Simulation summary

| crystal | space group | system | theory | remark | result | experimental value |
|---|---|---|---|---|---|---|
| FeCo7 | P-6m2 | - | MEAM (force field) | - | transverse speed of sound in a polycrystal 2.992 km/s; elastic Debye temperature 446.8 K | - |
| CrNbO4 | I-4m2 | - | DFT-LDA | - | calculated band gap 0.00 eV | CrNbO4 (alloy, P42/mnm): band gap = 2.39 eV (UV-vis diffuse reflectance) |
| WMoSe3Te | P3m1 | neutral selenium monovacancy (site 3 of 3), 24-atom cell, from the pure elements | SevenNet-0+D3(BJ) (machine-learned potential) | - | formation energy 3.22 eV | - |
| Fe2SnSi | P-6m2 | - | DFT (PBEsol) | - | calculated band gap 0.00 eV | - |
| rock-salt BaO | - | (001) surface, 5.5 Å film | DFT-LDA | - | calculated smallest direct gap 2.154 eV | bulk BaO (NaCl type, Fm-3m): smallest direct gap = 3.98 eV (single crystal, 2 K, direct gap at X point) |
| orthorhombic SrCuO2 | - | neutral interstitial lithium atom, 32-atom cell | DFT (r2SCAN) | - | density of states within about 0.4 eV of the Fermi level 0.194 states/eV per atom | - |
| CuPt-ordered Ga2PAs | R3m | Se substituting for As, 1 in 7 | DFT (PBEsol) | - | lattice constant a 3.937 Å; lattice constant c 19.33 Å; mean distance from the doped site to its 4 nearest neighbours 2.532 Å; change in volume per atom 1.218 % | - |
| LiNbS3 | R3c | (11-20) surface, 6.3 Å film | DFT-LDA | - | ionization potential 6.21 eV | - |
| ordered Hf0.5Ti0.5N | P4/mmm | - | optB88-vdW | - | density of states within about 0.4 eV of the Fermi level 0.402 states/eV per atom | - |
| LaRu2Si2 | I4/mmm | - | DFT (PBEsol) | - | calculated band gap 0.00 eV | band gap = 0 eV (ThCr2Si2 type, a metal, no gap) |
| BaNi2As2 | C2/m | (001) surface, 11.9 Å film | DFT (PBEsol) | - | density of states within about 0.2 eV of the Fermi level 0.684 states/eV per atom | - |
| rock-salt LiCl | Fm-3m | - | DFT (PBEsol) | - | mean electronic relative permittivity 3.069; long-wavelength refractive index (mean over directions) 1.752; birefringence (extraordinary less ordinary index) 0.000 | electronic permittivity = 2.79 (square of refractive index), refractive index = 1.662 (at 589.3 nm, immersion method) |
| SnSi2Ge3 | Imm2 | neutral Ge vacancy (next to 2 Ge and 2 Sn), 30-atom cell, from the pure elements | DFT (PBEsol) | doubtful: it includes the strain energy of another functional's geometry | formation energy 1.86 eV | - |
| Hf2V2CN3 | C2/m | (010) surface, 6.1 Å film | DFT (r2SCAN) | - | density of states within about 0.2 eV of the Fermi level 0.555 states/eV per atom | - |
| In2GaN3 | Cmc21 | - | DFT (PBE) | - | formation energy -0.03 eV/atom | - |
| MgMnO2 | C2/m | iron on the manganese site, 1 in 8 | DFT (r2SCAN) | - | substitution energy 1.32 eV | - |
| orthorhombic SnSe | Pnma | ultrathin sheet, 1 layer | rev-vdW-DF2 | - | electron affinity 3.55 eV | SnSe (orthorhombic (GeS-type, Pnma)): electron affinity = 4.03 eV ((100) face, photoemission plus optical absorption) |
| In2TaVO8 | Amm2 | - | PET-MAD-S 1.6 (machine-learned potential) | - | volume 14.2 Å³/atom | - |
| Ge3SSeTe | Cm | - | DFT-LDA | doubtful | hole mass (harmonic mean over directions) 0.072 m_e | - |
| In4SnS8 | R3m | antimony on the sulfur site (next to 2 In and 1 Sn), 1 in 16 | DFT-LDA | doubtful | net spin moment of the cell 0.305 μB; largest spin moment on one atom 0.068 μB | - |
| rutile GeO2 | P42/mnm | neutral oxygen monovacancy, under -2% of biaxial strain in the (001) plane, 24-atom cell | DFT (PBEsol) | - | mean outward shift of the defect site's first shell of neighbours -0.170 Å; largest shift of a host atom 0.592 Å | - |
| Zr2N | P42/mnm | neutral nitrogen monovacancy, 24-atom cell, Zr-rich | DFT (PBEsol) | - | formation energy 0.34 eV | - |
| Mn2RuPtP2 | Pmn21 | (100) surface, 3.6 Å film | DFT (r2SCAN) | - | work function 4.50 eV | - |
| Bi2Sb2S3Te3 | Cm | sheet, 1 layer | DFT-LDA | doubtful | ionization potential 6.12 eV | - |
| hcp Ag | P63/mmc | (0001) surface, 11.8 Å film | DFT (r2SCAN) | - | density of states within about 0.2 eV of the Fermi level 0.278 states/eV per atom | - |
| Ir3Te4Se4 | P-1 | - | DFT (PBE) | - | density of states within about 0.4 eV of the Fermi level 0.341 states/eV per atom | - |
| MoGeSi | I4mm | neutral silicon monovacancy, 27-atom cell | DFT (PBEsol) | - | mean outward shift of the defect site's first shell of neighbours -0.007 Å; largest shift of a host atom 0.190 Å | - |
| CuPt-ordered Ga0.5Al0.5As | R3m | (11-20) surface, 6.0 Å film | DFT (PBEsol) | - | electron affinity 5.01 eV | - |
| BN | P-6m2 | sheet, 1 layer | GLLB-SC | - | calculated band gap 7.88 eV | BN (P-6m2): optical gap = 5.83 eV (film, 1 layer, UV-vis absorption) |
| cubic PdSe2 | - | (001) surface, 12.4 Å film | DFT (PBE) | - | mean distance to the nearest neighbour 2.477 Å; distance between the film's outermost nuclei 11.07 Å; shortest distance between two atoms 2.407 Å | - |
| Si9C | R3m | neutral Si vacancy (site 6 of 9), 40-atom cell, C-rich | SevenNet-l3i5 (machine-learned potential) | - | formation energy 2.31 eV | - |
| NbCr2Ga | Ama2 | - | DFT (PBEsol) | - | mean distance from Nb to its 14 nearest neighbours 2.768 Å | - |